DFT results

Experimentally, Si3N4 (P31c) has a thermal conductivity of 59 W/(m K) (300 K). Within DFT-PBEsol, α-Si3N4 (P31c) (temperature: 300, grain: 20) is found to have a c-axis lattice thermal conductivity at 300 K (BTE, PBEsol) of 142.68 W/m·K.

As measured, MgTiO3 (R-3) has a thermal conductivity of 7.53 W/(m K) (commercial dielectric ceramic grade). Within DFT-PBEsol, geikielite (MgTiO3) (temperature: 300, grain: 20) is found to have a c-axis lattice thermal conductivity at 300 K (BTE, PBEsol) of 10.21 W/m·K.

As measured, Ta2O5 (phase not stated) has a thermal conductivity of 0.12 W/(m K) (cross-plane, 0.5-2.0 um sputtered film on silicon). orthorhombic Ta2O5 (Pmmn) (temperature: 300, grain: 20) was studied in DFT-PBEsol, where its c-axis lattice thermal conductivity at 300 K (BTE, PBEsol) equals 16.29 W/m·K.

hexagonal ScInO3 (P63cm) (temperature: 300) was studied in DFT-PBEsol, where its c-axis lattice thermal conductivity at 300 K (BTE, PBEsol) equals 3.08 W/m·K.

As measured, PbTiO3 (P4mm) has a thermal conductivity of 2 W/(m K) (single crystal). Within DFT-PBEsol, tetragonal PbTiO3 (temperature: 300) is found to have a c-axis lattice thermal conductivity at 300 K (BTE, PBEsol) of 3.24 W/m·K.

Within DFT-PBEsol, stannite Cu2CdSiTe4 (I-42m) (temperature: 300) is found to have a c-axis lattice thermal conductivity at 300 K (BTE, PBEsol) of 4.53 W/m·K.

rhombohedral In7Te10 (R32) (temperature: 300, grain: 50) was studied in DFT-PBEsol, where its c-axis lattice thermal conductivity at 300 K (BTE, PBEsol) equals 0.37 W/m·K.

Within DFT-PBEsol, monoclinic OsSbSe (P21/c) (temperature: 300) is found to have a c-axis lattice thermal conductivity at 300 K (BTE, PBEsol) of 22.48 W/m·K.

orthorhombic Bi3GaS6 (Cmc21) (temperature: 300) was studied in DFT-PBEsol, where its c-axis lattice thermal conductivity at 300 K (BTE, PBEsol) equals 1.04 W/m·K.

Within DFT-PBEsol, tetragonal Cu2InGaTe4 (I-4) (temperature: 300) is found to have a c-axis lattice thermal conductivity at 300 K (BTE, PBEsol) of 8.15 W/m·K.

Within DFT-PBEsol, pyrite-type CdSe2 (Pa-3) (temperature: 300) is found to have a c-axis lattice thermal conductivity at 300 K (BTE, PBEsol) of 1.34 W/m·K.

tetragonal CuIn5Se4S4 (P-42m) (temperature: 300) was studied in DFT-PBEsol, where its c-axis lattice thermal conductivity at 300 K (BTE, PBEsol) equals 2.88 W/m·K.

Within DFT-PBEsol, InGaO3 II (temperature: 300, grain: 20) is found to have a c-axis lattice thermal conductivity at 300 K (BTE, PBEsol) of 20.36 W/m·K.

Within DFT-PBEsol, Zn3BeS4 (R3m) (temperature: 300) is found to have a c-axis lattice thermal conductivity at 300 K (BTE, PBEsol) of 19.58 W/m·K.

As measured, MgSiN2 (Pna21) has a thermal conductivity of 23 W/(m K) (polycrystal, 300 K). Within DFT-PBEsol, orthorhombic MgSiN2 (Pna21) (temperature: 300, grain: 1000) is found to have a c-axis lattice thermal conductivity at 300 K (BTE, PBEsol) of 54.36 W/m·K.

rhombohedral Pb2SeS (R-3m) (temperature: 300) was studied in DFT-PBEsol, where its c-axis lattice thermal conductivity at 300 K (BTE, PBEsol) equals 1.69 W/m·K.

tetragonal BaAu2O4 (I41/a) (temperature: 300) was studied in DFT-PBEsol, where its c-axis lattice thermal conductivity at 300 K (BTE, PBEsol) equals 11.92 W/m·K.

Within DFT-PBEsol, rhombohedral HgZnSeS (R3m) (temperature: 300) is found to have a c-axis lattice thermal conductivity at 300 K (BTE, PBEsol) of 1.96 W/m·K.

tetragonal Cu2GaAlTe4 (I-4) (temperature: 300) was studied in DFT-PBEsol, where its c-axis lattice thermal conductivity at 300 K (BTE, PBEsol) equals 12.06 W/m·K.

Within DFT-PBEsol, Ag2InAlSe2S2 (C2) (temperature: 300) is found to have a c-axis lattice thermal conductivity at 300 K (BTE, PBEsol) of 0.68 W/m·K.

In the lab, Mg2SiO4 (forsterite, Pnma) shows a thermal conductivity of 3.3 W/(m K) (ceramic). Within DFT-PBEsol, gamma-Mg2SiO4 (temperature: 300, grain: 20) is found to have a c-axis lattice thermal conductivity at 300 K (BTE, PBEsol) of 30.19 W/m·K.

orthorhombic Zn2GeSiN4 (Pmn21) (temperature: 300) was studied in DFT-PBEsol, where its c-axis lattice thermal conductivity at 300 K (BTE, PBEsol) equals 62.37 W/m·K.

Within DFT-PBEsol, orthorhombic Rb2LaCl5 (Pnma) (temperature: 300) is found to have a c-axis lattice thermal conductivity at 300 K (BTE, PBEsol) of 0.40 W/m·K.

tetragonal Al2SbAs (I-42d) (temperature: 300) was studied in DFT-PBEsol, where its c-axis lattice thermal conductivity at 300 K (BTE, PBEsol) equals 28.16 W/m·K.